## ZnCuRh$_4$O$_8$ (zinc copper rhodium oxide) in F-43m, (111) in-plane biaxial strain of -1.2%
DFT (PBE) results
remark: doubtful
ε$_⊥$ (normal to the (111) plane): 1.314 %

## MgCdZn$_3$S$_5$ (magnesium cadmium zinc sulfide) in R3m
DFT (PBE) results
ρ$_{calc}$: 3.736 g/cc
average nearest-neighbour interatomic distance: 2.387 Å
lattice parameter a: 3.949 Å
c-axis lattice parameter: 48.69 Å
⟨d⟩ from the S site to its 4 NNs: 2.425 Å

## SnGeSiS$_6$ in Cc, (001) in-plane biaxial strain of -3%
r2SCAN meta-GGA results
maximum distance from Sn to its first-shell neighbors: 2.445 Å
ε$_⊥$ (normal to the (001) plane): 2.719 %

## TiS (titanium sulfide) in P-6m2, -1% uniaxial strain parallel to [0001]
GFN1-xTB (tight binding) results
remark: without LO-TO splitting
ω$_{max}$(Γ): 295 1/cm

## In$_3$Al$_2$BN$_6$ in P31m, under uniaxial strain of +1% in the [0001] direction, other dimensions fixed
PBE0@PBE results
calculated band gap E$_g$: 2.38 eV

## TiVO4 in Cmmm, +1.6% biaxial strain in the (100) plane
DFT (PBE) results
net magnetic moment μ: 0.17 μ_B/atom

## Ag
DFT (PBEsol) results
ρ$_{calc}$: 10.78 g/cc
average nearest-neighbour interatomic distance: 2.865 Å
lattice parameter a: 4.051 Å
⟨d⟩ from the Ag site to its 12 NNs: 2.865 Å
measured: density = 10.49 g/cm³ (cubic), a = 4.09 Å (fcc)

## HfSi2O6 in C2
HSE06@PBE results
calculated band gap E$_g$: 6.73 eV

## SC16 CuBr, at 4 gigapascals
PET-OMAD-S (machine-learned potential) results
atomic volume: 18.3 A^3/atom
measured: CuBr (F-43m) at ambient pressure: volume = 23.09 Å³/atom (diffraction)

## Au$_2$CuInSn intermetallic in P3m1
r2SCAN meta-GGA results
atomic volume: 19.9 A^3/atom

## AuNiSn$_2$ intermetallic in P-31m
DFT (PBEsol) results
atomic volume: 19.5 A^3/atom

## ZrNb$_2$Mo$_3$Co$_7$ intermetallic in R3m
SevenNet-l3i5 (machine-learned potential) results
remark: without LO-TO splitting
ω$_{max}$(Γ): 335 1/cm

## WZ AlAs, (0001) in-plane biaxial strain of +1.5%
DFT-LDA results
static dielectric constant κ: 11.7
measured: unstrained AlAs (zincblende, F-43m): static permittivity = 10.1 (300 K)

## Mg$_2$ZnO$_3$ (magnesium zinc oxide) in Immm, (001) in-plane biaxial strain of +1.5%
DFT (PBEsol) results
maximum distance from Zn to its first-shell neighbors: 2.146 Å
ε$_⊥$ (normal to the (001) plane): -0.829 %

## cubic RbPbI$_3$ in Pm-3m
DFT (PBE) results
atomic volume: 52.1 A^3/atom

## ordered Ga$_{0.5}$Al$_{1.5}$O$_3$ in R-3
r2SCAN0 results
calculated minimum direct band gap: 8.159 eV
measured: Ga0.5Al1.5O3 (alloy, R-3c): band gap = 7.88 eV (film, XPS energy-loss onset)

## cubic SrTiO$_3$ in Pm-3m, (001) in-plane biaxial strain of +0.5%
WC results
calculated minimum direct band gap: 2.122 eV
measured: unstrained SrTiO3 (perovskite, Pm-3m): smallest direct gap = 3.75 eV (ellipsometry)

## Cd4SSeTe2 in P3m1
DFT (PBEsol) results
atomic volume: 30.2 A^3/atom

## TiPtS$_4$ (titanium platinum sulfide) in P2/m, using the TiPtSe$_4$ cell parameters
r2SCAN meta-GGA results
calculated minimum direct band gap: 0.660 eV

## CsCdIBr2 in P4/mmm
DFT (PBE) results
remark: without LO-TO splitting
ω$_{max}$(Γ): 119 1/cm

## ordered Cs$_{0.25}$K$_{0.75}$Cl in Pm-3m, ε$_{biax}$ = +1.6% in the (001) plane, all other strains zero
CHGNet 0.3.0 (machine-learned potential) results
minimum optical phonon frequency ω$_{min}$ at the Γ point (imaginary modes negative): 24.39 1/cm

## ordered GaTe$_{0.5}$Se$_{0.5}$ in P-6m2, P-6m2 ordered phase, 35% dissimilar pairs
PBE+D3(BJ) results
ρ$_{calc}$: 5.301 g/cc
average nearest-neighbour interatomic distance: 2.513 Å
lattice parameter a: 3.939 Å
c-axis lattice parameter: 32.27 Å

## Li$_2$GaAlO$_4$ (lithium gallium aluminum oxide) in C222$_1$
DFT (PBE) results
heat of formation: -2.39 eV per atom

## GeSc2Se2Te2 in Imm2, -2% biaxial strain in the (001) plane
DFT-LDA results
ε$_⊥$ (normal to the (001) plane): 0.457 %